Simulation summary

InAl2Ga3N6 (P1) by r2SCAN+D3(BJ) → one-third of the trace of the high-frequency dielectric tensor 5.191, long-wavelength refractive index n∞ averaged over polarisation directions 2.278
SnPb3C2Ge2 (Pmm2), -0.8% biaxial strain in the (001) plane by DFT-HSE06 → computed band gap Eg 0.00 eV
ZrNiCuAl (F-43m) by PET-OMAD-S (machine-learned potential) → polycrystalline shear modulus in the Voigt-Reuss-Hill approximation 39.72 GPa, Young's modulus E in the Hill approximation 108.8 GPa, elastic constant C11 182.0 GPa, elastic constant C12 118.1 GPa, elastic constant C44 45.93 GPa, VRH Poisson's ratio 0.370
NbZr2TiN4 (Pmm2) by DFT-r2SCAN → formation enthalpy -1.71 eV/atom
AgAlSn (F-43m) by DFT-PBEsol → density of states N(E) averaged over approximately EF ± 0.2 eV 0.331 states/eV per atom, mean magnitude of the group velocity on the Fermi surface 11.02 10⁵ m/s, polycrystalline shear modulus in the Voigt-Reuss-Hill approximation 13.84 GPa, Young's modulus E in the Hill approximation 39.08 GPa, elastic constant C11 86.35 GPa, elastic constant C12 67.77 GPa
BaMgPdCd (R3m) by DFT-HSE06 → cell volume per atom 28.9 Å3/atom
AgZnGa6 (P4/mmm) by DFT-HSE06 → formation enthalpy 0.06 eV/atom
β-mercuric sulfide (F-43m), +3% biaxial strain in the (001) plane by DFT-r2SCAN (remark: without LO-TO splitting) → maximum zone-center phonon frequency (no LO-TO splitting) 161 1/cm [measured: HgS (F-43m): highest zone-centre phonon = 177 cm⁻¹ (film, optical spectra)]
CaAlYZn (P4mm) by DFT-r2SCAN → cell volume per atom 24.1 Å3/atom
LaZn4Pd (F-43m) by DFT-PBEsol → density of states N(E) averaged over approximately EF ± 0.2 eV 0.595 states/eV per atom, direction-averaged Drude plasma frequency 4.448 eV, directionally averaged resistivity–mean free path product 12.09 10⁻¹⁶ Ω m²
Cd2Zn4S2TeSe3 (C2) by DFT-PBEsol → transverse acoustic velocity vT in polycrystalline form 2.115 km s⁻¹, Debye temperature (elastic) 244.8 K
MgZnO2 (Cmmm), at 3 GPa by DFT-PBEsol (remark: without LO-TO splitting) → maximum zone-center phonon frequency (no LO-TO splitting) 619 1/cm
CoAu2In2 (P3m1) by WC (remark: doubtful: it includes the strain energy of another functional's geometry) → formation enthalpy 0.00 eV/atom
ordered Sn0.4Si0.2Ge0.4 (Imm2) by DFT-HSE06 → computed band gap Eg 0.00 eV
Ca2Rh3As (R-3m), -0.5% biaxial strain in the (0001) plane by DFT-HSE06 → lowest zone-center optical phonon frequency (negative if imaginary) 96.60 1/cm
MgSnF6 (Fm-3m) by MS0 → computed band gap Eg 5.87 eV
SiGe (P3m1) by DFT-PBEsol (remark: without LO-TO splitting) → maximum zone-center phonon frequency (no LO-TO splitting) 478 1/cm [measured: Si0.5Ge0.5 (diamond-type random alloy, Fd-3m): highest zone-centre phonon = 490 cm⁻¹ (film, 300 K, Raman scattering)]
Ti3AuRh2 (P4/mmm) by PET-OMat-S (machine-learned potential) (remark: without LO-TO splitting) → maximum zone-center phonon frequency (no LO-TO splitting) 269 1/cm
Sn3Pb3C4Ge2 (Cm) by DFT (LDA) → computed band gap Eg 0.00 eV
TiAlGe (P-62m), on the lattice of ScAlGe by rSCAN → density of states N(E) averaged over approximately EF ± 0.2 eV 0.522 states/eV per atom, DOS spin polarization near EF 7.89 %, highest spin magnetic moment among all atomic sites 0.605 μB
Ag2CdSnS2Se2 (C2) by DFT-r2SCAN → average distance d_avg from Ag to the 4 nearest atoms 2.599 Å
ordered Sn0.1Ge0.3Si0.6 (R3m), +2.4% biaxial strain in the (0001) plane, other dimensions held by MACE-MPA-0 (machine-learned potential) → E(ε) − E(0) 13.40 meV atom⁻¹, average in-plane stress (tensile positive) 3.755 GPa
Rh2CdIn3 (Fmmm) by DFT (LDA) → formation enthalpy -0.32 eV/atom
RbO (Cmce) by DFT-r2SCAN → one-third of the trace of the high-frequency dielectric tensor 2.604, long-wavelength refractive index n∞ averaged over polarisation directions 1.614